First-principles data

- A15 trichromium silicide: LDA calculated band gap 0.00 eV [lab value: band gap 0 eV (A15, metallic, no gap)]
- lanthanum yttriate (LaYO₃) [P3m1]: PBE calculated band gap 4.07 eV
- PtPdSi₂ [P2₁/m], (001) surface plane, slab thickness = 18.2 Å: PBE calculated band gap 0.00 eV
- tetragonal scheelite bismuth vanadium tetraoxide, (001) surface plane, slab thickness = 5.8 Å: PBEsol calculated band gap 2.60 eV
- Cs₃BrI₂ [P4/mmm], (110) surface plane, slab thickness = 6.3 Å: LDA calculated band gap 3.56 eV
- wurtzite aluminum monophosphide: HSE06 calculated band gap 2.70 eV [lab value: AlP (F-43m): band gap 2.43 eV]
- 2H-tungsten(IV) sulfide [P6₃/mmc], sheet, 3L: rev-vdW-DF2 calculated band gap 1.21 eV [lab value: WS2 (2H monolayer, P63/mmc): optical gap 2.02 eV (monolayer, film, 80 K, photoluminescence)]
- Ga5P2As3 [R3m], (11-20) surface, 7.9 Å film: r2SCAN calculated band gap 1.37 eV [lab value: bulk GaAs0.6P0.4 (alloy, F-43m): band gap 1.91 eV (300 K)]
- ordered Sn₀.₂₅Si₀.₂₅Ge₀.₅ [R3m], (112̄0) surface plane, d_slab = 8.2 Å, hydrogen termination: PBEsol calculated band gap 1.00 eV
- ordered ZnSe₀.₅Te₀.₅ [R3m], (112̄0) surface plane, slab thickness = 6.3 Å: HSE06@PBE calculated band gap 2.54 eV [lab value: bulk ZnSe0.5Te0.5 (alloy, F-43m): band gap 2.3 eV]
- titanium(II) oxide (TiO), (10-11) film, ~7 Å thick, outermost O replaced by Se: HSE03 calculated band gap 0.00 eV
- titanium(IV) oxide (TiO₂) [Pnma]: HSE03 calculated band gap 4.19 eV [lab value: TiO2 (phase not stated): band gap 3.2 eV]
- MoNi [P4/nmm], (101) surface, 10.9 Å film: PBE calculated band gap 0.00 eV
- ordered InTe₀.₅Se₀.₅ [Cm], sheet, layer number N = 1: PBE+D3(BJ) calculated band gap 1.48 eV
- InGaSeTe [R3m], sheet, 2L: r2SCAN+D3(BJ) calculated band gap 1.45 eV
- indium monochloride (InCl), sheet: HSE06 calculated band gap 3.51 eV
- PtPd₂ [I4/mmm]: PBE calculated band gap 0.00 eV
- ordered Sn₀.₅Ge₀.₅O₂ [I4₁/a], (001) surface plane, slab thickness = 10.7 Å: HSE06@PBE calculated band gap 3.02 eV
- RbGaF₄, (100) film, ca. 7 Å thick, in the ordered crystal's own setting: GLLB-SC calculated band gap 10.01 eV
- Na2Li2TeSe [R3m]: PBE calculated band gap 2.21 eV
- SrCaZr₂O₆ [I4̄2m]: PBE0@PBE calculated band gap 6.36 eV
- Mg8As4BrCl3 [R-3m]: PBE calculated band gap 0.70 eV
- Au₂Cu [P3̄m1], (0001) surface plane, slab thickness = 19.8 Å: LDA (VWN) calculated band gap 0.00 eV
- sinoite (disilicon dinitride oxide), (010) surface plane, slab thickness = 5.5 Å: PBE calculated band gap 2.93 eV